Simulation summary

compound, symmetry, case, functional, remark, result, lab value
Sr₆Al₂O, Fm3̄m, -, r²SCAN, -, formation energy -0.68 eV/atom, -
C₁₈H₁₆N₂O₄, P1̄, under biaxial strain of -2% in the (100) plane, rVV10, doubtful, hole mass (harmonic mean over directions) 4.647 m_e, -
PtTaCl₆, C2/m, -, r2SCAN+rVV10, -, formation energy -1.12 eV/atom, -
Co₂Pt₂Cu₃, I4mm, -, HSE06, -, magnetic moment 0.69 μB/atom, -
Ta5Nb3, P4/mmm, -0.75% biaxial strain in the (001) plane, WC, -, density of states within about 0.2 eV of the Fermi level 1.458 states/eV per atom, -
Zr₄HfCrN₆, C2/m, -, r²SCAN, -, magnetic moment 0.14 μB/atom, -
triclinic magnesium pyrovanadate, -, uniaxially strained by -1% along [010], PBEsol, -, volume 12.0 Å³/atom, unstrained Mg2V2O7 (P-1): volume 12.13 Å³/atom (diffraction)
MgCdCoAs₂O₈, P1, under biaxial strain of -0.8% in the (001) plane, HSE06, -, largest spin moment on one atom 2.727 μB, -
TiFeGa, I4mm, -, r²SCAN, doubtful, bulk modulus 125 GPa, -
Ag₂B₂S₃Se, P1, "P1 configuration, 42% heteroatomic pairs", PET-OMat-S+D3(BJ) (machine-learned potential), -, formation energy -0.27 eV/atom, -
W₂IrRh₃Al₂, Fmm2, -, HSE06, -, density of states within about 0.4 eV of the Fermi level 0.219 states/eV per atom, -
Al₇P₆Sb, Cm, -, TASK, doubtful, electron effective mass 0.32 m_e, -
Ni₅GaP, P4/mmm, -, HSE06, -, lowest optical phonon at the zone centre (negative if imaginary) 137.3 cm⁻¹, -
Cu4Ge2TeSSe4, Cm, -, PBEsol, -, calculated band gap 0.00 eV, -
FeRhAl₂, P4/mmm, -, r²SCAN, -, density of states within about 0.2 eV of the Fermi level 0.598 states/eV per atom; mean Fermi velocity 3.512 10⁵ m/s; spin polarisation near the Fermi level -60.85 %; shear modulus (Hill average) 105.9 GPa; Young's modulus (Hill average) 270.0 GPa; elastic constant C11 284.3 GPa, -
C₁₂H₁₀Cl₂HgN₂O₄, P1̄, P = 1 GPa, HSE06+D3, -, electron effective mass 4.68 m_e, -
AgRh₇, R3̄m, -, SevenNet-l3i5 (machine-learned potential), -, formation energy 0.04 eV/atom, -
GaAl₂P₂As, P3m1, -, HSE06, -, calculated smallest direct gap 2.224 eV; hole mass (harmonic mean over directions) 0.281 m_e, -
Sc₄RhCo₂Mg, R3̄m, -, HSE06, "doubtful: a missing or small moment may come from starting with too little spin, or none", volume 16.8 Å³/atom, -
CaCu₂As₂, P4/nmm, -, SevenNet-0 (machine-learned potential), -, bulk modulus 83 GPa, -
TaTiMoPd, P4mm, under +1.5% shear between [100] and [001], LDA, -, density of states within about 0.2 eV of the Fermi level 0.768 states/eV per atom; mean Fermi velocity 3.553 10⁵ m/s; energy relative to the unstrained cell 0.742 meV/atom; shear stress 0.995 GPa, -
Hf₃ZrO₈, P4̄m2, under biaxial strain of -3% in the (001) plane, vdW-DF-C09, -, calculated band gap 4.49 eV, -
Ag₃AuCd₂O₈, P1̄, -, PBEsol, -, calculated smallest direct gap 0.992 eV, -
CaSc₂Pt₃, P4/mmm, -, MACE-MPA-0 (machine-learned potential), -, formation energy -1.15 eV/atom, -